Calculated properties

Pb3Mg2Se2Te3 (Immm) | HSE06 hybrid DFT | theoretical Eg 1.40 eV
InSbSe3 (Pnma) | HISS | theoretical Eg 1.73 eV [experimental value: band gap 0.92 eV (optical measurement)]
RhRu5(11-20) slab (No. 187), 4.0 Å thin film | HSE06 hybrid DFT | theoretical Eg 0.00 eV
Sn3P4(11-20) slab (No. 166), 6.1 Å thin film | r2SCAN+D3(BJ)-ATM | theoretical Eg 0.00 eV
Cu2Ti3(110) slab (No. 139), 8.7 Å thin film | HISS | theoretical Eg 0.00 eV
Bi2AuSr, thin film exposing the (100) face, thickness: approx. 7 Å, indexing: ordered cell, substitution: Ba for outermost Sr | HSE06 hybrid DFT | theoretical Eg 0.00 eV
SrBa(10-10) slab (No. 164), 7.4 Å thin film | MS0 | theoretical Eg 0.00 eV
In4Ag2PdLa (No. 166) | DFT (PBEsol) | theoretical Eg 0.00 eV